formula; symmetry; system; theory; remark; result; measured
SrPdPtBi2; P2_1/m; (010) facet, top layer SrPdPtBi2, then SrPdPtBi2; r²SCAN+rVV10; -; work function φ 3.9 eV; -
ZrRuSi; P-62m; (10-10) facet, top layer Zr, then Si; r2SCAN meta-GGA; -; scalar surface stress ½ Tr f (positive if tensile) 4.0 N/m; -
IrSn2; Fm-3m; -; r2SCAN meta-GGA; -; E_form -0.3 eV per atom; -
MgHg2Se3; Imm2; N-for-Se substitution (N(Se)), crystallographic site 2b, atomic coordinates (0, 0.5, 0.27); r²SCAN+rVV10 with HSE06 band edges; further charges may be stable; "number of unpaired electrons per defect of charge +3 0.00; number of unpaired electrons per defect of charge +2 1; number of unpaired electrons per defect of charge -1 0.00"; -
YCuSe2; C2/m; interstitial Cu (Cu(i)), under the most favorable growth conditions for the defect; r²SCAN with HSE06 band edges; -; "formation energy (charge +1, Fermi level at VBM) -0.24 eV; formation energy (charge 0, Fermi level at VBM) 1.67 eV"; -
alpha-PrB3O6; -; (10-1) facet, top layer 2 O, then B; r2SCAN meta-GGA; 4f levels left out; "position of filled surface states above the valence band edge 0.34 eV; unoccupied surface-state depth (Ec − Ess) 0.55 eV; scalar surface stress ½ Tr f (positive if tensile) 1.8 N/m"; -
BiI3; P-31m; Se-for-I substitution (Se(I)); r²SCAN+rVV10 with HSE06 band edges; -; 300 K emission peak width (FWHM) for capture of a CBM electron by the 0 charge state 0.40 eV; -
CaBi2O4; C2/c; Sn on Bi's site, site 8f at 0.08 0.26 0.99; DD-RSH-CAM; -; "(0/+1) defect level above the top of the valence band 2.45 eV; (0/+1) defect level below the bottom of the conduction band 2.12 eV; (−1/0) defect level above the top of the valence band 2.67 eV; (−1/0) defect level below the bottom of the conduction band 1.91 eV"; -
Y2AlSi2; Immm; (001) facet, top layer Y, then AlSi2; r2SCAN meta-GGA; -; vertical relaxation of surface yttrium (negative towards the centre of the slab) -0.14 Å; -
BAs; F-43m; He interstitial migration, zinc-blende, neutral charge state; HSE06 hybrid DFT; -; 3D migration barrier 1.26 eV; -
4H-SiC; -; N–C defect pair (N(i)–C(Si)); r2SCAN meta-GGA; "C_Si–N_i(+2) can rearrange into a lower defect; the host may rearrange around C_Si–N_i(+2); C_Si–N_i can rearrange into a lower defect; N_i can rearrange into a lower defect"; binding energy Eb (C(Si) (q = 0) + N(i) (q = +2) → (C(Si)-N(i)) (q = +2), energy cost of separating the pair) 3.16 eV; -
m-HfO2; -; Si–Lu defect pair (Si(Hf)–Lu(Hf)); HSE06 hybrid DFT; -; "binding energy Eb (Fermi level in the middle of the gap, energy cost of separating the pair) 0.36 eV; binding energy Eb (neutral defects, energy cost of separating the pair) 0.85 eV"; -
zinc-blende InP; F-43m; C on P's site next to P on In's site; HSE06 hybrid DFT; shallow levels aren't counted; "highest charge state in which the defect is stable 1 e; minimum stable charge -1 e"; -
delafossite CuInO2; R-3m; vanadium-for-Cu substitution; r²SCAN with HSE06 band edges; further charges may be stable; 300 K emission peak width (FWHM) for capture of a CBM electron by the +2 charge state 0.36 eV; -
defect chalcopyrite ZnGa2Te4; I-4; interstitial H; r²SCAN+rVV10 with HSE06 band edges; -; "(−1/+1) defect level above the top of the valence band 1.00 eV; (−1/+1) defect level below the bottom of the conduction band 0.80 eV"; -
BaFe2Al9; P6/mmm; (0001) facet, top layer BaFe2Al3, then 6 Al; r2SCAN meta-GGA; -; work function φ 3.6 eV; -
C10H8Er2N4O14S; C2/c; -; HSE06 hybrid DFT; 4f levels left out; calculated monolayer band gap 4.76 eV; -
hexagonal La2O3; -; O vacancy (V(O)), 2d (1/3, 2/3, z) with z = 0.65; r²SCAN with HSE06 band edges; further charges may be stable; emission FWHM at 300 K for hole capture in charge state +1 0.59 eV; -
Sr2LaGaO5; Fmmm; O vacancy, site 8e at 0.25 0.25 0; r²SCAN with HSE06 band edges; further charges may be stable; "(+1/+2) defect level above the top of the valence band 3.43 eV; (+1/+2) defect level below the bottom of the conduction band 1.56 eV; (0/+1) defect level above the top of the valence band 4.33 eV; (0/+1) defect level below the bottom of the conduction band 0.66 eV"; -
Si; -; Co–Zn defect pair (Co(i)–Zn(Si)); HSE06 hybrid DFT; -; "binding energy Eb (Zn(Si) (q = 0) + Co(i) (q = +1) → (Zn(Si)-Co(i)) (q = +1), energy cost of separating the pair) 0.80 eV; binding energy Eb (Zn(Si) (q = -1) + Co(i) (q = +1) → (Zn(Si)-Co(i)) (q = 0), energy cost of separating the pair) 1.04 eV; binding energy Eb (Zn(Si) (q = -2) + Co(i) (q = +1) → (Zn(Si)-Co(i)) (q = -1), energy cost of separating the pair) 1.29 eV"; -
alpha-WB; -; -; r2SCAN meta-GGA; -; V/N 10 Å3/atom; volume 10.27 Å³/atom (diffraction)
LaVGe3; P6_3/mmc; (10-11) facet, top layer 2 Ge, then V and, on the other side, top layer Ge, then La; r2SCAN meta-GGA; -; "γ_avg 1.30 J/m^2; mean surface stress (fxx + fyy)/2 (tension positive) 1.1 N/m"; -
kesterite Ag2ZnSiSe4; -; Si vacancy (V(Si)); r²SCAN with HSE06 band edges; further charges may be stable; "ZPL position for hole capture by a center of charge -1 1.21 eV; lattice relaxation energy for hole capture by the -1 charge state 0.52 eV; average vibrational quantum for hole capture by a center of charge -1 6 meV; lower bound on the HR factor for hole capture at charge -1 81.5; classical hole capture barrier (q = -1) 0.23 eV; luminescence peak if a centre of charge -1 captures a hole radiatively 0.69 eV"; -
CsOH; Pnma; K-for-Cs substitution (K(Cs)); r²SCAN with HSE06 band edges; -; "number of unpaired electrons per defect of charge 0 0.00; number of unpaired electrons per defect of charge -1 1"; -
VPS4; C2/m; (001) facet, top layer 2 S, then S, from the bulk band edges; r²SCAN+rVV10; -; EA 5.3 eV; -
andalusite (Al2SiO5); -; Al vacancy (V(Al)), Wyckoff position 4e at (0, 0, 0.24); r²SCAN with HSE06 band edges; -; 300 K emission peak width (FWHM) for capture of a CBM electron by the -2 charge state 0.85 eV; -
Au3In; Pmmn; (001) surface, ending in 2 Au over AuIn; r2SCAN meta-GGA; -; work function φ 4.9 eV; -
LiTbSe2; R-3m; Mg-for-Li substitution (Mg(Li)); r²SCAN with HSE06 band edges; "further charges may be stable; 4f levels left out"; "(0/+1) defect level above the top of the valence band 2.29 eV; (0/+1) defect level below the bottom of the conduction band 0.02 eV"; -
BaAl4S7; Pmn2_1; K-for-Ba substitution (K(Ba)), under the most favorable growth conditions for the defect; r²SCAN with HSE06 band edges; -; "formation energy (charge +3, Fermi level at VBM) 0.03 eV; formation energy (charge +2, Fermi level at VBM) 0.80 eV; formation energy (charge 0, Fermi level at VBM) 0.83 eV; formation energy (charge -1, Fermi level at VBM) 1.71 eV"; -
Mg2B; P-3m1; (0001) facet, top layer Mg, then Mg and 2 B; r2SCAN meta-GGA; -; scalar surface stress ½ Tr f (positive if tensile) 1.4 N/m; -
TaMnGe; P-62m; (10-10) surface, ending in Mn over Ge; r2SCAN meta-GGA; -; work function φ 4.0 eV; -
AlVO3; P-1; (001) facet, top layer V, then 3 O; r²SCAN+U; -; "position of filled surface states above the valence band edge 0.14 eV; scalar surface stress ½ Tr f (positive if tensile) -0.8 N/m"; -